{"compound": "BaSbO3", "space_group": "No. 148", "method": "N12-SX", "calculated bandgap [eV]": 1.69, "measured": "BaSbO3 (breathing-distorted cubic perovskite, Fm-3m): smallest direct gap 2.54 eV (powder, 300 K, diffuse reflectance spectroscopy)"}